{"formula": "(10-10) Hf2VC3 surface", "sg": "P-3m1", "case": "10.9-Å-thick slab", "xc": "DFT-PBEsol", "E_vac − EF [eV]": 3.32}
{"formula": "Ba4BiTeO", "sg": "P21/m", "case": "neutral Bi monovacancy, 28-atom supercell, referenced to the pure elements", "xc": "DFT-r2SCAN", "defect formation enthalpy ΔHf [eV]": 3.86}
{"formula": "Zr2Nb2C3", "sg": "C2/m", "xc": "DFT-PBEsol", "incompressibility [GPa]": 211}
{"formula": "PtAgCu3", "sg": "I4mm", "case": "neutral Cu monovacancy (next to 9 Cu and 4 Pt), simulation box of 45 atoms", "xc": "DFT-HSE06", "D(E) averaged from about 0.4 eV below to about 0.4 eV above EF [states/eV per atom]": 0.250}
{"formula": "SrS3", "sg": "Aea2", "case": "(010) surface, 16.1 Å film", "xc": "optB88-vdW", "EA [eV]": 3.92}
{"formula": "Sc3In7", "sg": "P-1", "case": "Nb on the Sc site (next to 10 In and 2 Sc), 1 in every 9 substituted", "xc": "DFT-r2SCAN", "ΔE_sub [eV]": 1.34}
{"formula": "anti-ThCr2Si2-type La2BiO2", "case": "Cd on the Bi site, 1 in every 5 substituted", "xc": "HSE12s", "D(E) averaged from about 0.4 eV below to about 0.4 eV above EF [states/eV per atom]": 0.194}
{"formula": "In3Au2Sb2P3", "sg": "Cm", "xc": "MACE-MPA-0 (machine-learned potential)", "cell volume per atom [Å^3/atom]": 22.4}
{"formula": "ordered Ca3Si0.5Ge0.5O", "sg": "Fm-3m", "xc": "DFT-HSE06", "calculated band gap Eg [eV]": 0.49, "experimental value": "Ca3Si0.5Ge0.5O (alloy, Pnma): band gap 0.84 eV (diffuse reflectance)"}
{"formula": "In4Ga3P3As4", "sg": "Cm", "case": "Ti substituting for In (next to 3 As and 1 P), 1 in 12", "xc": "DFT-r2SCAN", "ΔE_sub [eV]": -0.13}
{"formula": "WIrCo2", "sg": "Cmcm", "xc": "MACE-MPA-0 (machine-learned potential)", "formation energy from the elements [eV/atom]": -0.19}
{"formula": "(0001) Hf3ZrIn3 surface", "sg": "P63/m", "case": "10.0-Å-thick slab", "xc": "HISS", "D(E) averaged from about 0.2 eV below to about 0.2 eV above EF [states/eV per atom]": 0.652}
{"formula": "(100) Hf4Rh3Zn surface", "sg": "I4/mmm", "case": "11.6-Å-thick slab", "xc": "DFT-r2SCAN", "D(E) averaged from about 0.2 eV below to about 0.2 eV above EF [states/eV per atom]": 0.586}
{"formula": "(001) BaSr2Pd surface", "sg": "Cmcm", "case": "15.5-Å-thick slab", "xc": "r²SCAN+SOC", "E_vac − EF [eV]": 2.46}
{"formula": "MgCd3Zn2O6", "sg": "Cm", "case": "neutral antisite Cd on the Zn sublattice (site 1 of 2), 24-atom supercell, referenced to the pure elements", "xc": "SevenNet-0+D3(BJ) (machine-learned potential)", "defect formation enthalpy ΔHf [eV]": 1.06}
{"formula": "GeSbF5", "sg": "P1", "xc": "HSE06+D3(BJ)", "calculated largest gap near EF [eV]": 5.608, "calculated HOMO-LUMO gap [eV]": 5.608}
{"formula": "HfGeO4", "sg": "I41/amd", "xc": "DFT-PBEsol", "cell volume per atom [Å^3/atom]": 11.5, "experimental value": "HfGeO4 (I41/a): volume 10.34 Å³/atom (diffraction)"}
{"formula": "(0001) NiGeO3 surface", "sg": "R-3", "case": "4.5-Å-thick slab", "xc": "vdW-DF-cx", "maximum local spin moment [μ_B]": 1.546}
{"formula": "Zr6CoAs2", "sg": "P31m", "case": "neutral Zr self-interstitial, 27-atom supercell, referenced to the pure elements", "xc": "r²SCAN+rVV10", "defect formation enthalpy ΔHf [eV]": 5.24}
{"formula": "Zr6C3N2", "sg": "C2/m", "xc": "DFT (LDA)", "D(E) averaged from about 0.4 eV below to about 0.4 eV above EF [states/eV per atom]": 0.308}
{"formula": "Ti2CrAg", "sg": "P4/mmm", "xc": "PET-OMat-S (machine-learned potential)", "c44 [GPa]": 31.41, "Poisson's ratio νH in the Hill approximation": 0.375}
{"formula": "RbZnP", "sg": "P-6m2", "xc": "DFT-r2SCAN", "average electron effective mass [m_e]": 0.18}
{"formula": "Ca2BiAsO6", "sg": "Cmc21", "case": "Ti on the Bi site, 1 in every 4 substituted", "xc": "DFT-PBEsol", "remark": "doubtful", "calculated largest gap near EF [eV]": 2.392}
{"formula": "MgNiIn", "sg": "Pnma", "case": "(010) surface, 8.6 Å film", "xc": "rev-vdW-DF2", "D(E) averaged from about 0.2 eV below to about 0.2 eV above EF [states/eV per atom]": 0.551}
{"formula": "(100) β-PbO2 surface", "case": "10.0-Å-thick slab", "xc": "DFT-PBEsol", "EA [eV]": 7.26}
{"formula": "LuCo3B2", "sg": "P6/mmm", "case": "Y on the Lu site, 1 in every 6 substituted", "xc": "r²SCAN+SOC", "ΔE_sub [eV]": 0.30}
{"formula": "Ta3Mo5", "sg": "R3m", "xc": "DFT-r2SCAN", "D(E) averaged from about 0.4 eV below to about 0.4 eV above EF [states/eV per atom]": 0.567}
{"formula": "Pd4NiAlP", "sg": "P4/mmm", "case": "neutral Ni self-interstitial, 28-atom supercell, referenced to the pure elements", "xc": "DFT-PBEsol", "defect formation enthalpy ΔHf [eV]": 1.62}
{"formula": "(100) ZrAsS surface", "sg": "Immm", "case": "8.9-Å-thick slab", "xc": "DFT (LDA)", "D(E) averaged from about 0.2 eV below to about 0.2 eV above EF [states/eV per atom]": 0.126}
{"formula": "TlCuF3", "sg": "I4/mcm", "xc": "DFT-r2SCAN", "formation energy from the elements [eV/atom]": -1.85}
{"formula": "Ti3NbAl12", "sg": "Im-3m", "xc": "DFT-r2SCAN", "D(E) averaged from about 0.4 eV below to about 0.4 eV above EF [states/eV per atom]": 0.538, "TiAl3–NbAl3 mixing energy (Pm-3m endmembers as reference) [meV atom⁻¹]": 1.054}
{"formula": "FeCu3PtPd4", "sg": "Fmm2", "xc": "DFT-r2SCAN", "D(E) averaged from about 0.4 eV below to about 0.4 eV above EF [states/eV per atom]": 0.524, "spin polarisation in the vicinity of the Fermi level [%]": -28.33, "maximum local spin moment [μ_B]": 3.459, "FePt4Pd4–FeCu4Pd4 mixing energy (I4/mmm endmembers as reference) [meV atom⁻¹]": -28.78}